Calculated properties

- rhombohedral Cu2MgS2 [No. 166], keeping the MgCu2Se2 lattice: DFT-PBEsol calculated minimum direct band gap 0.184 eV
- monoclinic AlHg4InSi2Sr2 [No. 5]: DFT (r2SCAN) enthalpy of formation -0.29 eV per atom
- Sc4Ru [I4/m]: hybrid DFT (HSE06) volume per atom 21.8 Å^3/atom
- monoclinic FSeZn [No. 5]: DFT (r2SCAN) volume per atom 21.0 Å^3/atom
- In7As2Sb5 [R3m]: DFT-PBEsol c44 19.06 GPa, polycrystalline Poisson's ratio ν (Hill average) 0.299, Vickers hardness H_V from an empirical formula 3.181 GPa, polycrystalline longitudinal sound velocity 3.606 km s⁻¹, transverse sound velocity v_t of the polycrystalline aggregate 1.930 km s⁻¹, Debye temperature from elastic constants 200.6 K
- rhombohedral Ge5SSe3Te [No. 160]: DFT-PBEsol (remark: doubtful: it relaxed to a cell whose proportions differ from the given one's by over 8%; without LO-TO splitting) highest phonon wavenumber at q = 0 (without LO–TO splitting) 234 1/cm
- monoclinic Ba2Bi2O2Te3 [No. 12]: DFT (r2SCAN) (remark: doubtful) electron effective mass m* 0.28 m_e
- tetragonal Al3CW8 [No. 89]: DFT (r2SCAN) (remark: without LO-TO splitting) highest phonon wavenumber at q = 0 (without LO–TO splitting) 581 1/cm
- monoclinic AgKO2Tl2 [No. 8], keeping the KNaTl2O2 lattice: DFT-PBEsol (remark: without LO-TO splitting) highest phonon wavenumber at q = 0 (without LO–TO splitting) 342 1/cm
- rhombohedral AsCTi2 [No. 160]: PET-MAD-S 1.6 (machine-learned potential) c44 145.0 GPa, polycrystalline Poisson's ratio ν (Hill average) 0.227, polycrystalline longitudinal sound velocity 7.207 km s⁻¹, transverse sound velocity v_t of the polycrystalline aggregate 4.285 km s⁻¹, Debye temperature from elastic constants 597.5 K
- Fe3GaSi2 [P6/mmm]: DFT (LDA) magnetization M 0.00 Bohr magnetons per atom
- triclinic La5Mo2O12Y [No. 1]: hybrid DFT (HSE06) (remark: not the ground state) electron effective mass m* 1.81 m_e
- BaPdTe [F-43m]: r2SCAN-L calculated minimum direct band gap 0.857 eV
- rhombohedral Fe2O3 [No. 167]: hybrid DFT (HSE06) (remark: doubtful: the run may have ended in a false, metastable or unconverged electronic or spin state; without LO-TO splitting) highest phonon wavenumber at q = 0 (without LO–TO splitting) 729 1/cm [lab value: highest zone-centre phonon = 614 cm⁻¹ (corundum-type alpha, powder, Raman)]
- monoclinic Hf3O8Sn [No. 12]: GAM volume per atom 12.7 Å^3/atom
- tetragonal O3PbTi: DD-RSH-CAM calculated minimum direct band gap 4.310 eV
- RbK3Na2P2 [P3m1], on the lattice of RbK3Na2As2: DFT-PBEsol (remark: without LO-TO splitting) highest phonon wavenumber at q = 0 (without LO–TO splitting) 166 1/cm
- tetragonal CdLa10Mg [No. 139]: DFT-PBEsol lowest optical phonon frequency at Γ (imaginary shown as negative) 40.34 1/cm
- MgY2Ag [P4/mmm]: LDA+SOC density of electronic states g(E) within roughly 0.2 eV on either side of the Fermi level 1.109 states/eV per atom, mean Fermi velocity ⟨v_F⟩ 2.550 10⁵ m/s
- trigonal BrH3Sr2 [No. 164]: DFT (r2SCAN) maximum zone-centre vibrational frequency of the computational cell 1066 1/cm
- tetragonal AlB2N3 [No. 119], +0.5% equibiaxial strain in (001): DFT (LDA) strain energy per atom 0.722 meV atom⁻¹, avg. in-plane stress (+ = tension) 3.183 GPa
- cubic Cr3Si [No. 225], uniaxial strain ∥ [001]: -1.6%: r2SCAN-L (remark: doubtful) magnetization M 0.50 Bohr magnetons per atom
- monoclinic CoPt2 [No. 12]: SOGGA11 density of electronic states g(E) within roughly 0.4 eV on either side of the Fermi level 1.249 states/eV per atom, spin polarization ratio near the Fermi energy -38.50 %, maximum atom-resolved spin moment 1.976 Bohr magnetons
- hexagonal Ge5Pb [No. 186]: PET-OMAD-S (machine-learned potential) Hill-averaged shear modulus G_H 23.29 GPa, modulus of elasticity (Hill average) 60.89 GPa, c11 84.28 GPa, c12 37.09 GPa, c13 31.50 GPa, c33 105.9 GPa